formula  symmetry  system  method  remark  result  experimental value
NaCl-type GaN  -  Bi incorporated on the Ga sublattice, 1 in 27  HISS  -  theoretical maximum bandgap in the neighbourhood of the Fermi energy 2.224 eV; theoretical HOMO-LUMO energy gap ΔE_HL 2.224 eV  undoped GaN (wurtzite, P63mc): band gap = 3.3 eV
ordered Mg0.75Zn0.25O  C2/m  -  TASK  -  theoretical maximum bandgap in the neighbourhood of the Fermi energy 4.327 eV; theoretical HOMO-LUMO energy gap ΔE_HL 4.327 eV  -
WMoSeTe3  -  S incorporated on the Te sublattice (site 1 of 3) in a sheet, 1 in 18  HISS+SOC  -  theoretical maximum bandgap in the neighbourhood of the Fermi energy 1.333 eV; theoretical HOMO-LUMO energy gap ΔE_HL 1.333 eV  -
Ag3AsS4  Pmn2_1  -  RS-DDH  doubtful  theoretical maximum bandgap in the neighbourhood of the Fermi energy 1.488 eV  -
MgSc2MoO6  R3  neutral O interstitial, 40-atom cell  hybrid DFT (HSE06)  -  theoretical maximum bandgap in the neighbourhood of the Fermi energy 1.687 eV; theoretical HOMO-LUMO energy gap ΔE_HL 1.585 eV; total spin magnetic moment of the cell 6 μ_B; highest spin magnetic moment among all atomic sites 1.205 μ_B  -
H6AlO4I  C2/c  Te incorporated on the I sublattice, 1 in 4  r²SCAN+D3(BJ)-ATM  -  theoretical maximum bandgap in the neighbourhood of the Fermi energy 3.029 eV; theoretical HOMO-LUMO energy gap ΔE_HL 0.762 eV  -
BaSrSe2O8  R-3  -  r²SCAN+D3(BJ)-ATM  -  theoretical maximum bandgap in the neighbourhood of the Fermi energy 4.791 eV; theoretical HOMO-LUMO energy gap ΔE_HL 4.791 eV  -
wolframite-type ScNbO4  P2/c  vanadium incorporated on the Nb sublattice, 25% V  DFT (r2SCAN)  -  theoretical maximum bandgap in the neighbourhood of the Fermi energy 2.780 eV; theoretical HOMO-LUMO energy gap ΔE_HL 2.780 eV  undoped ScNbO4 (monoclinic wolframite-type, P2/c): band gap = 4.8 eV (powder, UV-vis diffuse reflectance)
α-P3N5  C2/c  -  HLE17  -  theoretical maximum bandgap in the neighbourhood of the Fermi energy 4.262 eV; theoretical HOMO-LUMO energy gap ΔE_HL 4.262 eV  P3N5 (amorphous): optical gap = 5.1 eV (film, approximate value)
ZnAlAsSe  R3m  Br incorporated on the Se sublattice, 1 in 7  DFT (r2SCAN)  -  theoretical maximum bandgap in the neighbourhood of the Fermi energy 1.950 eV; theoretical HOMO-LUMO energy gap ΔE_HL 0.000 eV  -
BaO6Cl2  Fdd2  -  r²SCAN+D3(BJ)  -  theoretical maximum bandgap in the neighbourhood of the Fermi energy 5.874 eV; theoretical HOMO-LUMO energy gap ΔE_HL 5.874 eV  -
ordered ZnS0.5Te0.5  Cm  neutral S-on-Zn antisite (site 2 of 6), 36-atom cell  B3LYP  -  theoretical maximum bandgap in the neighbourhood of the Fermi energy 1.572 eV; theoretical HOMO-LUMO energy gap ΔE_HL 1.572 eV  undoped ZnS0.5Te0.5 (alloy): band gap = 2.36 eV
Sn2Si4C5Ge  P2  -  hybrid DFT (HSE06)  -  theoretical maximum bandgap in the neighbourhood of the Fermi energy 0.974 eV; theoretical HOMO-LUMO energy gap ΔE_HL 0.974 eV  -
KScTl2I6  R3  neutral interstitial Cu, 30-atom cell  r²SCAN+D3(BJ)-ATM  -  theoretical maximum bandgap in the neighbourhood of the Fermi energy 2.196 eV; theoretical HOMO-LUMO energy gap ΔE_HL 0.000 eV  -
Ag2PbGeS4  Ama2  neutral Ge-on-Pb antisite, 32-atom cell  SCAN  -  theoretical maximum bandgap in the neighbourhood of the Fermi energy 1.519 eV; theoretical HOMO-LUMO energy gap ΔE_HL 1.519 eV  undoped Ag2PbGeS4 (Ama2): band gap = 1.82 eV (absorption onset)
Rb2K4SbBi  P-6m2  -  hybrid DFT (HSE06)  -  theoretical maximum bandgap in the neighbourhood of the Fermi energy 0.506 eV; theoretical HOMO-LUMO energy gap ΔE_HL 0.506 eV  -